DFT results

PBE gives In₂NAs (P-4m2) (remark: doubtful) a density of states within about 0.2 eV of the Fermi energy of 0.126 states/eV per atom.

MS2 gives IrSe₂ (P4₂/mnm) a density of states within about 0.2 eV of the Fermi energy of 1.136 states/eV per atom.

PBEsol predicts that B2 CoAl (Pm-3m) (uniaxial strain ∥ [110]: +1.5%) has a density of states within about 0.2 eV of the Fermi energy of 0.414 states/eV per atom, a ħω_p (directional average) of 4.008 eV, a ρ × λ (directional average) of 17.17 10⁻¹⁶ Ω m², a strain energy Es of 2.557 meV atom⁻¹ and an axial stress under uniaxial loading (tensile positive) of 4.764 GPa.

PBE gives α-Sn (Fd-3m) (-1% uniaxial strain along [111]) a density of states within about 0.2 eV of the Fermi energy of 0.072 states/eV per atom, a strain energy Es of 0.711 meV atom⁻¹ and an axial stress under uniaxial loading (tensile positive) of -0.643 GPa.

PBEsol gives delta-HfN (under biaxial strain of +1% in the (001) plane) a density of states within about 0.2 eV of the Fermi energy of 0.305 states/eV per atom, an average band velocity magnitude at EF of 10.82 10⁵ m/s, a ħω_p (directional average) of 9.185 eV, a Drude ħω_p (ab-plane component) of 9.147 eV, a ħω_p,c of 9.260 eV and a ρ × λ (directional average) of 6.592 10⁻¹⁶ Ω m². Experimentally, HfN (Fm-3m) has a plasma energy of 7.3 eV (film, 295 K, Drude-Lorentz fit to published optical spectra) and a plasma energy of 8.09 eV (film, 295 K, Drude-Lorentz fit to published optical spectra).

r²SCAN predicts that CrB-type NbB (Cmcm) (+1.12% shear strain between [010] and [001]) has a density of states within about 0.2 eV of the Fermi energy of 0.227 states/eV per atom, an average band velocity magnitude at EF of 6.088 10⁵ m/s, a ħω_p (directional average) of 4.896 eV, a ρ × λ (directional average) of 14.25 10⁻¹⁶ Ω m², a strain energy Es of 0.876 meV atom⁻¹ and a stress in shear of 2.209 GPa.

PBE predicts that RuRh (R-3m) has a density of states within about 0.2 eV of the Fermi energy of 1.075 states/eV per atom, an average band velocity magnitude at EF of 5.900 10⁵ m/s, a ħω_p (directional average) of 9.082 eV, a Drude ħω_p (ab-plane component) of 9.343 eV, a ħω_p,c of 8.535 eV and a ρ × λ (directional average) of 4.122 10⁻¹⁶ Ω m².

PBEsol predicts that hexagonal close-packed Zr (under biaxial strain of +1% in the (0001) plane) has a density of states within about 0.2 eV of the Fermi energy of 0.999 states/eV per atom, an average band velocity magnitude at EF of 2.914 10⁵ m/s, a ħω_p (directional average) of 4.103 eV, a Drude ħω_p (ab-plane component) of 3.969 eV, a ħω_p,c of 4.359 eV and a ρ × λ (directional average) of 12.94 10⁻¹⁶ Ω m².

r²SCAN predicts that hexagonal close-packed Tl (pressure: 1 GPa) has a density of states within about 0.2 eV of the Fermi energy of 0.402 states/eV per atom and an average band velocity magnitude at EF of 11.68 10⁵ m/s.

LDA predicts that TiHfCP (P4/mmm) has a density of states within about 0.2 eV of the Fermi energy of 0.372 states/eV per atom and an average band velocity magnitude at EF of 5.833 10⁵ m/s.

PBEsol predicts that rocksalt LaSb (under biaxial strain of -3% in the (001) plane) (remark: doubtful) has a density of states within about 0.2 eV of the Fermi energy of 0.175 states/eV per atom.

PBEsol predicts that B2 TaMo has a density of states within about 0.2 eV of the Fermi energy of 0.590 states/eV per atom, an average band velocity magnitude at EF of 8.015 10⁵ m/s, a ħω_p (directional average) of 8.176 eV and a ρ × λ (directional average) of 6.670 10⁻¹⁶ Ω m².